Task: estimate the MACE-MPA-0 (machine-learned potential) result for CoCuGaZn (F-43m).
Answer: bulk modulus 141 GPa

Task: estimate the AM05 result for HfTiTa2Ge2 (P4mm) (remark: doubtful: it includes the strain energy of another functional's geometry).
Answer: energy of mixing from HfTaGe and TiTaGe in the P4/nmm structure 10.06 meV/atom

Task: estimate the r²SCAN result for AlAsGa3P3 (Amm2).
Answer: lowest optical phonon at the zone centre (negative if imaginary) 78.68 cm⁻¹, mean lattice thermal conductivity at 300 K 47.17 W/(m K) and mean lattice thermal conductivity at 300 K with a single isotope of each element 48.66 W/(m K)

Task: estimate the SCAN result for Cs2N2Te (R-3m).
Answer: formation energy -0.75 eV/atom

Task: estimate the r²SCAN result for Cs2SiH6 (Fm-3m).
Answer: lattice constant a 8.523 Å, density 3.218 g/cm³, mean distance to the nearest neighbour 1.929 Å and mean distance from Cs to its 12 nearest neighbours 3.059 Å

Q: What does SevenNet-l3i5 (machine-learned potential) give for Lu3O4ScSe3 (Amm2)?
A: The volume is 16.8 Å³/atom.

Task: estimate the r²SCAN result for In5Ga2Sb7 (I-4m2).
Answer: lowest optical phonon at the zone centre (negative if imaginary) 29.47 cm⁻¹

Q: What does PET-OMat-S (machine-learned potential) give for Ag2AlPd2 (I4/mmm) (+4.5% [100]/[001] shear strain)?
A: The lowest optical phonon at the zone centre (negative if imaginary) is 75.98 cm⁻¹.

Task: estimate the GGA-PBEsol result for Fe2NiPt3 (C2/m).
Answer: lowest optical phonon at the zone centre (negative if imaginary) 90.51 cm⁻¹

Task: estimate the RPA@r²SCAN result for AlH8InNa2 (Amm2).
Answer: formation energy -0.11 eV/atom

Q: What does DFT-LDA give for Ga4NPSb2 (Amm2)?
A: The density of states within about 0.2 eV of the Fermi level is 0.309 states/eV per atom.

Q: What does PET-OMat-S (machine-learned potential) give for AlCoO3 (R-3) (remark: without LO-TO splitting)?
A: The highest zone-center phonon frequency is 710 cm-1.

Measurements on TiN (Fm-3m) find a volume of 9.49 Å³/atom (diffraction).
Task: estimate the rSCAN result for titanium mononitride (TiN).
Answer: volume 9.5 Å³/atom

Task: estimate the GGA-PBEsol result for LiSb3Ti2 (P-4m2).
Answer: resistivity times mean free path, ρλ (in the basal plane) 18.83 10⁻¹⁶ Ω m², resistivity times mean free path, ρλ (along c) 24.16 10⁻¹⁶ Ω m², Poisson's ratio (Hill average) 0.273, longitudinal speed of sound in a polycrystal 4.726 km/s, transverse speed of sound in a polycrystal 2.642 km/s and elastic Debye temperature 324.4 K

Task: estimate the Stillinger-Weber (force field) result for Cd4SSeTe2 (P3m1) (remark: without LO-TO splitting).
Answer: highest zone-center phonon frequency 343 cm-1

Q: What does PET-OMat-S+D3(BJ) (machine-learned potential) give for BiSb3SeTe5 (Pm)?
A: The shear modulus (Hill average) is 16.21 GPa, the Young's modulus (Hill average) is 42.04 GPa and the Poisson's ratio (Hill average) is 0.297.

Task: estimate the HSE result for Ba2MgO6Se (Fm-3m) (remark: without LO-TO splitting).
Answer: highest zone-center phonon frequency 704 cm-1

Q: What does HSE12s give for Cs2RbTlF4 (P2/m)?
A: The calculated band gap is 5.44 eV.

Task: estimate the HSE result for GaAl2P3 (I-4m2) (+2% biaxial strain in the (001) plane).
Answer: calculated smallest direct gap 2.322 eV

Q: What does r²SCAN give for Cu2Ge4TiV (P4mm)?
A: The phonon-limited resistivity at 300 K is 36.8 μΩ cm.

Task: estimate the optB88-vdW result for SnGe3 (R3m) (+0.5% biaxial strain in the (0001) plane).
Answer: density of states within about 0.2 eV of the Fermi level 0.090 states/eV per atom, energy relative to the unstrained cell 0.567 meV/atom and mean in-plane stress, positive in tension 0.604 GPa

Task: estimate the HSE06+D3 result for ordered Ga0.5Al0.5Se (P-6m2) (remark: without LO-TO splitting).
Answer: highest zone-center phonon frequency 466 cm-1

In experiments on CoPt (P4/mmm), the ordered moment is 1.7 μB (for Co, on a powder).
Q: What does LAK give for L10 CoPt (P4/mmm) (+2.4% uniaxial strain along [110])?
A: The density of states within about 0.2 eV of the Fermi level is 0.767 states/eV per atom, the mean Fermi velocity is 4.566 10⁵ m/s, the spin polarisation near the Fermi level is -64.62 %, the largest spin moment on one atom is 2.293 μB, the energy relative to the unstrained cell is -0.872 meV/atom and the uniaxial stress, positive in tension is 0.331 GPa.

Task: estimate the r²SCAN result for Mo2Nb (Cmmm) (in the unit cell of WMo2).
Answer: electron-phonon coupling constant λ 0.276 and electrons' mean free path at 300 K 17.83 nm